formula & space group & case & measured & functional & result \\
\hline
monoclinic gadolinium(III) oxide & C2/m & - & optical gap = 5.1 eV (roughly, at an unstated temperature, by electron energy-loss spectroscopy, on a thinned polycrystal) & HSE06 hybrid DFT & calculated smallest direct gap 5.29 eV; calculated band-gap energy (incl. SOC) 5.27 eV \\
trigonal ordered Cs$_{0.5}$Na$_{0.5}$SnSb & P3m1 & temperature: 300 & - & r2SCAN+rVV10 & phonon thermal conductivity κ$_{ph}$ in the direction where it is highest, from the Boltzmann equation with r2SCAN at 300 K 1.05 W/(m K); isotopically pure average lattice thermal conductivity at 300 K (r2SCAN, BTE) 0.92 W/(m K); four-phonon scattering rate of heat-carrying phonons normalized to their total rate at 300 K (Boltzmann equation, r2SCAN functional) 14.9 %; r2SCAN BTE mean free path Λ$_{50}$ at 50% thermal conductivity accumulation at 300 K 11.6 nm; lattice thermal conductivity along the a axis at 300 K from the Boltzmann transport equation with r2SCAN 1.05 W/(m K); b-axis lattice thermal conductivity at 300 K from the Boltzmann transport equation with r2SCAN 1.05 W/(m K) \\
TiGeO4 & Cmmm & - & - & r2SCAN with the gap of HSE06, with independent particles & maximum refractive index over all polarization directions at a wavelength of 450 nm 2.45 \\
NaPd3Hg5 & Amm2 & - & - & r2SCAN meta-GGA & E$_{f}$ -0.2 eV per atom \\
monoclinic Li1 Mg1 N4 W1 Y1 & Pc & - & - & DFT (PBEsol) & magnetic moment 0.0 μB per atom \\
SbOF & P212121 & (101) surface & - & r2SCAN+D4 & IP 6.5 eV \\
monoclinic B11 Be1 Sc2 Y2 Zr2 & Pm & no spin & - & r2SCAN meta-GGA & E$_{f}$ -0.8 eV per atom \\
tetragonal C1 F20 In5 N2 O4 Ta5 & P4mm & - & - & HSE06 hybrid DFT & magnetic moment 0.0 μB per atom \\
tetragonal nickel palladium oxide (NiPdO$_{2}$) & I4$_{1}$22 & temperature: 300 & - & r2SCAN+U & four-phonon contribution to the total scattering rate of heat-carrying phonons at 300 K (BTE, r2SCAN+U) 23.7 %; phonon mean free path at 50% cumulative lattice thermal conductivity at 300 K (BTE, r2SCAN+U) 96.0 nm \\
monoclinic F8 O1 S1 & Cm & - & - & r2SCAN+rVV10 & elastic shear modulus 3 GPa; Young's modulus 7 GPa \\
monoclinic Ge3 Se2 Te1 & C2/m & - & - & r2SCAN+rVV10, with independent particles & k (film, λ = 365 nm) 2.74; n (film, λ = 365 nm) 3.62 \\
rhombohedral lutetium indium oxide (Lu$_{3}$InO$_{6}$) & R$\bar{3}$ & (21$\bar{3}$1) slab & - & r2SCAN meta-GGA & IP 5.1 eV \\